Simulation summary

With HSE06, we obtain for GaIn3YN5 in R3m (on the lattice of ScIn3GaN5) a calculated energy gap of 1.41 eV. Calculations on TaRu5 in P-62m with OFR2 yield a calculated energy gap of 0.00 eV. Calculations on NbTiHfC3 in I4mm with r2SCAN yield an intrinsic resistivity at 300 K of 21.0 μΩ-cm. Calculations on scheelite-type MoBaO4 in I41/a (+1.5% biaxial strain in the (001) plane, other dimensions held) with r2SCAN yield a static relative permittivity of 9.9. Experimentally, unstrained MoBaO4 (I41/a) has a static permittivity of 9.3 (ceramic, microwave frequency). Calculations on ordered In0.5Al0.5N in P3m1 (+1.5% uniaxial strain along [0001]) with HSE06 yield a calculated energy gap of 1.61 eV. In the lab, In0.5Al0.5N (alloy, wurtzite, P63mc) shows an optical gap of 2.56 eV (film, sputtered on sapphire, degenerate n-type 10^20-10^21 cm-3, Burstein-Moss shifted). Calculations on SnCaNaK in F-43m with HSE06 (remark: doubtful: it includes the strain energy of another functional's geometry) yield a heat of formation of -0.29 eV atom⁻¹. Calculations on Al2Sr3As4 in C2/c (at 0.5 GPa) with MACE-MPA-0 (machine-learned potential) yield a volume of 26.9 Å³/atom. Calculations on Al3PtLu2 in R-3m with MS2 yield a calculated energy gap of 0.00 eV. Calculations on WIrO5 in I4mm with r2SCAN yield a minimum optical phonon frequency ω_min at the Γ point (imaginary modes negative) of -283.3 cm-1. Calculations on AlZn2KO4 in I-42m with EV93 (remark: doubtful) yield a mh* (harmonic average over directions) of 2.805 m0. With r2SCAN-L, we obtain for NbCs2F4 in I4/mmm a volume of 20.0 Å³/atom. Calculations on ZrSc4Ag in P4/mmm with r2SCAN yield a DOS within ~0.2 eV of EF of 1.391 states/eV per atom, a Drude plasma energy ħω_p averaged over directions of 2.907 eV, a basal-plane Drude plasma energy ħω_p of 3.272 eV, an intraband plasma energy for polarisation parallel to the c axis of 1.986 eV, a product of resistivity and electron mean free path, averaged over directions of 15.83 10⁻¹⁶ Ω m² and a product of resistivity and electron mean free path in the ab plane of 13.17 10⁻¹⁶ Ω m². Calculations on MoTi5 in P4/mmm with PBEsol yield a DOS within ~0.2 eV of EF of 1.919 states/eV per atom, a Drude plasma energy ħω_p averaged over directions of 5.074 eV, a basal-plane Drude plasma energy ħω_p of 5.781 eV, an intraband plasma energy for polarisation parallel to the c axis of 3.223 eV, a product of resistivity and electron mean free path, averaged over directions of 5.655 10⁻¹⁶ Ω m² and a product of resistivity and electron mean free path in the ab plane of 4.362 10⁻¹⁶ Ω m². With LDA, we obtain for Zn2CdMgSe2S2 in C2 (-2.25% biaxial strain in the (001) plane) a calculated minimum vertical band gap of 1.429 eV. Calculations on MgIr3 in Cmmm with r2SCAN yield a volume of 14.4 Å³/atom. Calculations on K2NiF4-type Ca2SiO4 (-1% biaxial strain in the (100) plane) with PBE0 yield a calculated energy gap of 6.92 eV. With SCAN+rVV10, we obtain for Au3Ni in P4/mmm a calculated energy gap of 0.00 eV. With r2SCAN, we obtain for BaSr2CaSe4 in Cmmm a static relative permittivity of 11.2. With HSE06, we obtain for Ir2Zr2Ca in I4/mmm (+1.5% biaxial strain in the (001) plane) (remark: without LO-TO splitting) a top zone-centre optical mode of 237 cm-1. Calculations on GaPd2La in P63/mmc with MACE-MPA-0 (machine-learned potential) yield a minimum optical phonon frequency ω_min at the Γ point (imaginary modes negative) of 49.27 cm-1. Calculations on Ga5In3Se5S3 in P3m1 (-0.75% biaxial strain in the (0001) plane) with LDA yield a volume of 23.7 Å³/atom. With PBEsol, we obtain for LiCu3SSe in P3m1 a mh* (harmonic average over directions) of 0.591 m0. Calculations on pyrite-type ZnSe2 in Pa-3 with LDA (remark: doubtful: it includes the strain energy of another functional's geometry) yield a heat of formation of -0.32 eV atom⁻¹. Calculations on Al6NP5 in Pmm2 with GW (G₀W₀@r2SCAN) yield a calculated energy gap of 1.38 eV. With HSE06, we obtain for NbAlSn2O6 in Pmm2 (on the lattice of Pb2AlNbO6) a calculated energy gap of 2.27 eV. Calculations on Pd in Fm-3m (+0.8% uniaxial strain along [111]) with r2SCAN-L yield a volume of 15.3 Å³/atom. Measurements on unstrained Pd (Fm-3m) find a volume of 14.75 Å³/atom (diffraction). Calculations on Ni4GaAs3 in P-6m2 with PET-OMat-S (machine-learned potential) yield a B0 of 135 GPa. Calculations on Al3CuNiCo in P3m1 (+1.6% biaxial strain in the (11-20) plane) with PBEsol yield a volume of 12.2 Å³/atom. With r2SCAN+SOC, we obtain for Al3NP2 in C222 an electron band mass of 0.25 m0. With HSE06, we obtain for GaTi3C2 MAX phase a B0 of 178 GPa. Calculations on AlHfNbO6 in P-31c with PBEsol yield an electron band mass of 1.03 m0. With rVV10, we obtain for 3R-WS2 in R3m a calculated energy gap of 0.96 eV. Experimentally, it has an optical gap of 2.07 eV (3R).